First-principles data

Task: estimate the DFT-PBEsol result for LiInO2 (space group I41/amd).
Answer: volume 10.9 Å³/atom

Task: estimate the PBEsol+D3 result for InS (space group C2/m).
Answer: volume 22.1 Å³/atom
In experiments on InS (Pnnm), the volume is 23.29 Å³/atom (diffraction).

Task: estimate the SevenNet-0 (machine-learned potential) result for Ag₂IBr (space group P4/mmm).
Answer: volume 27.2 Å³/atom

Q: What does DFT-PBEsol give for PtAl₇ (space group Fmmm)?
A: The volume is 15.5 Å³/atom.

Q: What does DFT-r2SCAN give for InW (space group Pm3̄m)?
A: The volume is 17.8 Å³/atom.

Task: estimate the PET-OMat-S (machine-learned potential) result for CdHgSeTe (space group P3m1).
Answer: volume 33.6 Å³/atom

Q: What does MACE-MPA-0 (machine-learned potential) give for NaCuO (space group I4/mmm)?
A: The volume is 15.8 Å³/atom.
In experiments on NaCuO (I4/mmm), the volume is 15.27 Å³/atom (diffraction).

Q: What does DFT-r2SCAN give for SnGe (space group Pmma)?
A: The volume is 28.9 Å³/atom.

Q: What does DFT-PBEsol give for Sc₂In (space group P6₃/mmc)?
A: The volume is 22.3 Å³/atom.

Q: What does PET-OMat-S (machine-learned potential) give for ScAlN₂ (space group R3m)?
A: The volume is 12.7 Å³/atom.

Task: estimate the PET-OMAD-S (machine-learned potential) result for KLiZnS₂ (space group I4̄m2).
Answer: volume 19.9 Å³/atom

Task: estimate the PET-MAD-S 1.6 (machine-learned potential) result for TaNbAsP (space group Imm2).
Answer: volume 16.7 Å³/atom